DFT results

r²SCAN+U run on HfVO4 [Pca21] (remark: the magnetic order is undecided) finished: magnetic moment per atom = 0.2 Bohr magnetons per atom
PBEsol run on ScNiC2 [Amm2] finished: heat of formation = -0.4 eV atom⁻¹
r²SCAN run on RbYTe2 [#194] finished: V/N = 38 Å3/atom
HSE06 run on K2AgVSe4 [#70] finished: calculated smallest direct band-gap energy Eg,dir = 1.59 eV, calculated electronic band gap Eg with SOC included = 1.44 eV
r²SCAN run on Cd6InSb4I3 [#146] finished: V/N = 37 Å3/atom
r²SCAN+rVV10 run on LiVCl6 [#148] finished: theoretical density = 2.66 g/cm³, energy above the convex hull of competing phases = 49 meV/atom, E_coh = 3.24 eV atom⁻¹
r²SCAN+rVV10 run on InGa2AlSb4 [#111], (110) facet finished: E_surf = 0.7 J m⁻²
r²SCAN+rVV10 run on Sb2O3 [Pccn] finished: heat of formation = -1.4 eV atom⁻¹; vs experiment: formation enthalpy = -708.6 kJ/mol (valentinite, 298.15 K)
r²SCAN+U run on Ni5O7 [#12], temperature: 300 finished: Γ_4ph/Γ_total of heat-carrying phonons at 300 K (r2SCAN+U, BTE) = 3.1 %, MFP above which phonons contribute half of κL at 300 K from the Boltzmann transport equation with r²SCAN+U = 43.5 nm
Boltzmann equation in r²SCAN+rVV10 run on KAsS2 [#9] finished: relative coherence contribution to the lattice thermal conductivity at 300 K (dispersion-corrected r2SCAN) = 20 %, ratio of maximum to minimum directional lattice thermal conductivity at 300 K from the Boltzmann transport equation with the r2SCAN functional = 1.76, minimum over directions of the lattice thermal conductivity κl at 300 K from r2SCAN Boltzmann transport = 0.67 W/(m·K), average frequency-normalised phonon broadening at 300 K from r2SCAN including dispersion interactions = 3.6 %, BTE-calculated mean phonon thermal conductivity κph at 300 K using the r²SCAN functional = 0.86 W/(m·K)
r²SCAN+rVV10 run on α-AgGaO2 finished: bulk modulus K = 166 GPa; vs experiment: bulk modulus = 169 GPa (3-layer polytype, powder, synchrotron XRD to 9.7 GPa)
r²SCAN run on Sc2CO [#166] finished: theoretical density = 4.09 g/cm³, energy above the convex hull of competing phases = 20 meV/atom, E_coh = 6.74 eV atom⁻¹, D(EF) = 0.02 per eV per atom
HSE06+D3 run on SrSnAs2 [#122] finished: heat of formation = -0.6 eV atom⁻¹
r²SCAN+rVV10 run on WTeSe [P-3m1], temperature: 300 finished: lattice thermal conductivity along the most conductive direction at 300 K (dispersion-corrected r2SCAN) = 36.3 W/(m·K), direction-averaged phonon thermal conductivity of the isotopically pure crystal at 300 K from the Boltzmann transport equation with r2SCAN = 25.98 W/(m·K), Γ_4ph/Γ_total of heat-carrying phonons at 300 K (r2SCAN, BTE) = 3.0 %, mean free path above which phonons carry half of the heat at 300 K (Boltzmann transport, r²SCAN) = 115.6 nm, κL along a at 300 K (BTE, r2SCAN) = 36.31 W/(m·K), κL along b at 300 K (r2SCAN, phonon BTE) = 36.31 W/(m·K)
r²SCAN run on CaCu2SnGeTe4 [#1] finished: electronic contribution to the dielectric constant = 20.50
Boltzmann equation in r²SCAN+rVV10 run on Ba2AuAs [#63] finished: proportion of κL due to wave-like phonon tunnelling at 300 K (Boltzmann equation, r2SCAN) = 6.70 %, average relative linewidth ⟨Γ/ω⟩ at 300 K from the r2SCAN phonon Boltzmann equation = 2.98 %
r²SCAN run on ZrGeO4 [#141] finished: r2SCAN high-frequency relative permittivity = 4.16
r²SCAN run on Cs4HfZnBi2Te2 [#49] finished: calculated bandgap = 0.6 eV
r²SCAN run on Bi2TeSe2 [P-3m1] finished: bulk modulus K = 23 GPa
r²SCAN run on AgZn2BO4 [#121] finished: modulus of elasticity in shear = 49 GPa, Young's modulus of elasticity = 133 GPa
a fit to the RPA's screening (on r²SCAN's bands) run on LaMg2VN4 [P3121] finished: inverse screening length = 1.35 Å⁻¹
rev-vdW-DF2 run on SbTe4 [#12] finished: heat of formation = 0.0 eV atom⁻¹
r²SCAN run on SiTe2 [#43], temperature: 300 finished: κL along c at 300 K (r2SCAN-BTE) = 0.22 W/(m·K)
r²SCAN+U run on alpha-GaO(OH), spin polarization neglected finished: heat of formation = -1.8 eV atom⁻¹; vs experiment: GaO(OH) (Pnma): formation enthalpy = -705.1 kJ/mol (powder, from solubility measurements and heat-capacity entropy)
r²SCAN run on MgBeSiO4 [#63] finished: static εr = 7
r²SCAN run on Ta3NbTc4 [#229] finished: heat of formation = -0.5 eV atom⁻¹
HSE06, on the structure from r²SCAN+U run on MnV5O12 [#6] finished: electronic contribution to the dielectric constant = 8.01
Boltzmann equation in PET-MAD, on a structure that the potential relaxed and DFT didn't run on NaF [P63/mmc], temperature: 300 finished: average κL at 300 K (MLIP, BTE) = 9.16 W/(m·K), largest eigenvalue of the κl tensor at 300 K (MLIP + BTE) = 9.44 W/(m·K), phonon thermal conductivity κph in the direction where it is lowest, from the Boltzmann equation with an ML potential at 300 K = 8.58 W/(m·K), κL,max/κL,min at 300 K (MLIP, BTE) = 1.10, directionally averaged lattice thermal conductivity κL of the isotopically pure crystal at 300 K from the phonon BTE with an ML potential = 9.16 W/(m·K), average phonon linewidth-to-frequency ratio at 300 K from the Boltzmann transport equation with a machine-learned interatomic potential = 2.77 %; vs experiment: NaF (Fm-3m): thermal conductivity = 10.5 W/(m K) (polycrystal, 273 K, pressed at 8000 atm)
r²SCAN+U run on Mo2O3 [#60] (remark: without scattering by spins) finished: r2SCAN+U phonon thermal conductivity in the a direction at 300 K from Boltzmann transport theory = 23.54 W/(m·K), lattice thermal conductivity along the b axis at 300 K (BTE, r2SCAN+U) = 23.45 W/(m·K), c-axis lattice thermal conductivity at 300 K from the Boltzmann transport equation with r2SCAN+U = 26.99 W/(m·K), r2SCAN+U Boltzmann-transport lattice thermal conductivity κl along the highest-κ direction at 300 K = 26.99 W/(m·K), average κL at 300 K without isotope scattering (r2SCAN+U, phonon BTE) = 26.05 W/(m·K)
HSE06 run on NdBN2 [P21] (remark: 4f levels left out) finished: calculated bandgap = 2.8 eV
r²SCAN run on YZnGe [P63/mmc], (11-28) surface finished: E_surf = 1.3 J m⁻²
r²SCAN run on CsCuGeSe3 [#90], (110) facet finished: E_surf = 0.2 J m⁻²